First-principles data

crystal	space group	system	functional	remark	average volume per atom [Å³ per atom]	measured
Nb4V2Mo3	P-3m1	-	DFT (r2SCAN)	-	16	-
InAu5Pd6	P2/m, monoclinic	-	DFT (r2SCAN)	-	16	-
infinite-layer FeCaO2	P4/mmm, tetragonal	at 4 GPa	SevenNet-l3i5 (machine-learned potential)	-	12	FeCaO2 (P4/mmm) at ambient pressure: volume = 12.69 Å³/atom (diffraction)
Zn2SiO4	I-42d	at 5 GPa	DFT (r2SCAN)	-	11	Zn2SiO4 (R-3) at ambient pressure: volume = 12.42 Å³/atom (diffraction)
Al4NP2As	Pmm2	-	DFT (LDA)	-	18	-
Pb4SSe2Te	Cmmm	-	DFT (r2SCAN)	-	30	-
V4WTa5	P4/mmm, tetragonal	-	GAM	-	16	-
Cs2MnF4	I4/mmm	-	r²SCAN+rVV10	not the ground state	19	-
Co6NiGe4	P3m1	-	DFT-PBEsol	-	12	-
PbCu6	R-3m, rhombohedral	-	DFT-PBEsol	-	14	-
CoTiVO4	Cm	-	DFT (r2SCAN)	-	10	-
PdTiGe	Pnma, orthorhombic	at 5 GPa	DFT-PBEsol	-	15	PdTiGe (P-62m) at ambient pressure: volume = 15.52 Å³/atom (293 K, diffraction)
Zn2Ca6N	Fm-3m, cubic	-	hybrid DFT (HSE06)	-	28	-
CaBeO2	I-42d, tetragonal	+1.5% biaxial strain in the (001) plane	DFT (r2SCAN)	-	10	-
Cd2Os2LaC	P4/mmm, tetragonal	-	r²SCAN+SOC	-	18	-
CdClI	P-1, triclinic	Cm order with 58% unlike pairs	rev-vdW-DF2	-	32	-